GFN1-xTB (tight binding) run on zirconium(IV) sulfide, two-dimensional structure, in-plane εxx = εyy = -1% finished: energy relative to the unstrained cell = 1.710 meV/atom, mean in-plane stress, positive in tension = -0.676 N/m
rigid-ion Morse (force field) run on GeZrO4 (P2_1/m, monoclinic), +2% strain along [010], no Poisson relaxation (remark: doubtful: it relaxed to a cell whose proportions differ from the given one's by over 8%) finished: energy relative to the unstrained cell = 7.015 meV/atom, uniaxial stress, positive in tension = 9.133 GPa
LAK run on CuVSSe (Pmm2), +1% biaxial strain in the (001) plane finished: theoretical band gap = 0.00 eV
PBE+D3(BJ) run on HgGeN2 (P-6m2, hexagonal) finished: formation energy = 1.24 eV/atom
PBE run on GaTe, sheet, +0.8% biaxial strain in its plane (remark: doubtful) finished: mean electron effective mass = 0.29 m_e
PBE+U run on KV4Ni3O12 (R-3) finished: largest spin moment on one atom = 1.770 μB
PBEsol run on Ce3In (Pm-3m), +1.5% biaxial strain in the (110) plane finished: net magnetic moment = 0.59 μB/atom
SCAN run on bismuth telluride chloride, two-dimensional structure (remark: doubtful) finished: ionization energy = 6.08 eV
MACE-MPA-0 (machine-learned potential) run on HgZnC2O6 (R-3, rhombohedral) finished: lowest optical phonon at the zone centre (negative if imaginary) = 89.73 cm⁻¹
TPSS run on Li4RuIrO6 (C2, monoclinic), (010) in-plane biaxial strain of +1.6% finished: net magnetic moment = 0.25 μB/atom
RPBE run on AgCuAu2Sn2 (Cmcm, orthorhombic) finished: volume = 20.6 Å³/atom
MS2 run on Sn2Ge5Si (P3m1) finished: volume = 25.4 Å³/atom
GFN1-xTB (tight binding) run on ordered Si0.625Ge0.375 (P-43m, cubic), +2.4% biaxial strain in (111), no Poisson relaxation finished: theoretical band gap = 0.26 eV
PBE run on ordered W0.4Mo0.6N (P-6m2, hexagonal), +2.4% strain along [0001], no Poisson relaxation finished: mean distance to the nearest neighbour = 2.193 Å, shortest distance from N to its first shell of neighbours = 2.167 Å, longest distance from N to its first shell of neighbours = 2.287 Å
PBEsol run on Ge2Y2Te5 (P-3m1, trigonal) finished: hole mass (harmonic mean over directions) = 1.122 m_e
PBEsol run on cubic CsPbBr3 (Pm-3m), +3% uniaxial strain along [110] finished: volume = 40.6 Å³/atom; vs lab value: unstrained CsPbBr3 (Pm-3m): volume 40.45 Å³/atom (diffraction)